rutile-type cobalt fluoride(100) surface, film 11.5 angstroms in thickness; GGA-PBEsol (remark: doubtful); calculated bandgap 0.0 eV
titanium dioxide, (100)-oriented film, about 14 Å thick, with sulfur in place of the outermost oxygen; GGA-PBEsol; avg. NN distance r_NN 1.959 angstrom; vertical distance between the top and bottom atoms 14.53 angstrom; first-neighbor distance from a substitutional site to the film's host atoms 2.318 angstrom
ordered Rb0.5Na0.5F(110) surface (space group P4/mmm), film 7.9 angstroms in thickness; DFT-LDA; ionization energy 5.8 eV
bcc niobium(110) surface, film 7.0 angstroms in thickness; WC; electron work function 5.0 eV [experimental value: work function = 4.63 eV ((110) face)]
ordered Hf0.5Zr0.5Si2 (space group F222); GGA-PBE; average DOS within approximately ±0.4 eV of the Fermi level 0.330 states/eV per atom
w-aluminum nitride, Ge incorporated on the Al sublattice (GeAl), 1 in every 24 substituted; MACE-MPA-0 (machine-learned potential); ΔE_sub 3.0 eV
ordered GeS0.5Te0.5(010) surface (space group Cm), film 6.0 angstroms in thickness; DFT-LDA (remark: doubtful: it includes the strain energy of another functional's geometry); surface energy 0.5 J/m²
SiGeC2 (space group P-4m2); GGA-PBE; compression modulus 192 GPa
TaWS2Se2 (space group P-6m2), Bi incorporated on the Ta sublattice (BiTa), x_Bi = 25%; PBE+D3(BJ); lattice parameter a 3.317 angstrom; lattice constant c 12.58 angstrom; doped-site bond distance d_avg, averaged over the 6 nearest neighbours 2.790 angstrom; per-atom volume change ΔV/V_0 3.429 %
WMoSe2S2 (space group P3m1), Br incorporated on the Se sublattice (BrSe) (next to 3 W), 1 in every 8 substituted; SevenNet-0+D3(BJ) (machine-learned potential); ΔE_sub 0.5 eV
Cd3ZnTeSe3 (space group R3m); HSE06@PBE; calculated bandgap 1.3 eV
In2Ga2AlP5(010) surface (space group Imm2), film 4.0 angstroms in thickness; optB88-vdW; electron affinity 3.7 eV
δ-CsPbI3 (space group Pnma); HSE; calculated minimum direct energy gap 3.239 eV
Sn2Ge7Si7 (space group C2), neutral Ge vacancy (site 4 of 4), 32-atom cell; GGA-PBEsol; average outward breathing displacement of the defect's nearest neighbours -0.428 angstrom; maximum change in position of a host atom 1.154 angstrom
ordered Ge0.125Si0.875 (space group C2/m), neutral Ge vacancy (VGe), Ge-rich limit, 32-atom supercell; GGA-PBEsol (remark: doubtful: the cell, or its vacuum, may be too small for this result); formation enthalpy 2.9 eV
boron nitride (space group P-6m2), 2D form, 1-layer slab; SCAN (remark: doubtful: it includes the strain energy of another functional's geometry); formation energy from the elements -1.4 eV/atom
La3TiAl2O9 (space group P-3m1); SevenNet-0 (machine-learned potential); formation energy from the elements -3.3 eV/atom
copper(001) surface (space group Fm-3m), film 3.6 angstroms in thickness; revPBE (remark: doubtful: it includes the strain energy of another functional's geometry); surface energy 1.3 J/m² [experimental value: Cu (Fm-3m): mean surface energy = 1.67 J/m² (solid-vapour, used for boundary data at 1065 C)]
Al4As3PO16 (space group I-4); GGA-PBEsol; formation energy from the elements -2.1 eV/atom
ZrTiC2 (space group Pmmn), (010) surface, 9.1 Å film; GGA-PBEsol; average DOS within approximately ±0.2 eV of the Fermi level 0.181 states/eV per atom
PtPdGeSi (space group P21/m), (010) surface, 7.2 Å film; r²SCAN; average DOS within approximately ±0.2 eV of the Fermi level 0.403 states/eV per atom
BaCd2P2 (space group P-3m1); r²SCAN; calculated minimum direct energy gap 1.218 eV [experimental value: band gap = 1.46 eV (powder, photoluminescence)]
YPtZn (space group I4mm); revPBE (remark: doubtful: it includes the strain energy of another functional's geometry); formation energy from the elements -0.7 eV/atom
SnGeS2Se2 (space group Pm), 2D form, 2L; PBE+D3(BJ); energy of cleavage 0.4 J/m²
Mg3Cd, (111) film, about 8 Å thick; GGA-PBEsol; calculated bandgap 0.0 eV
TaWSSe3 (space group P3m1), Fe incorporated on the W sublattice (FeW), 1 in every 4 substituted; rVV10; lattice parameter a 3.405 angstrom; lattice constant c 12.64 angstrom; doped-site bond distance d_avg, averaged over the 6 nearest neighbours 2.471 angstrom; per-atom volume change ΔV/V_0 -0.609 %
TiCrTe4 (space group C2/m); rev-vdW-DF2; lattice parameter a 14.31 angstrom; unit-cell parameter b 3.782 angstrom; lattice constant c 6.401 angstrom; mass per unit volume 6.501 g/cc; avg. NN distance r_NN 2.715 angstrom; conventional unit-cell parameter β 115.9 °
lead(II) iodide (space group Cmce), 2D form, 4L; rSCAN; electron affinity 3.8 eV
ordered Cd0.6Zn0.4S (space group Cm); Stillinger-Weber (force field); mean atomic volume 23 Å^3/atom
CdI2-type magnesium iodide (space group P-3m1); r2SCAN+D3(BJ); lattice parameter a 4.149 angstrom; lattice constant c 6.900 angstrom; mass per unit volume 4.488 g/cc; avg. NN distance r_NN 2.917 angstrom; avg. interlayer spacing 6.901 angstrom [experimental value: a = 4.14, c = 6.9 Å (CdI2 type), density = 4.43 g/cm³ (observed density)]
CuAu-ordered GaAlAs2 (space group P-4m2), Ge substituting for As, 1 in 16; WC (remark: doubtful: it includes the strain energy of another functional's geometry); ΔE_sub 1.5 eV
ordered Sc0.75In0.25N (space group I4/mmm), C incorporated on the N sublattice (CN) (next to 2 In and 4 Sc), x_C = 12.5%; r²SCAN; lattice parameter a 4.552 angstrom; lattice constant c 9.234 angstrom; doped-site bond distance d_avg, averaged over the 6 nearest neighbours 2.294 angstrom; per-atom volume change ΔV/V_0 1.433 %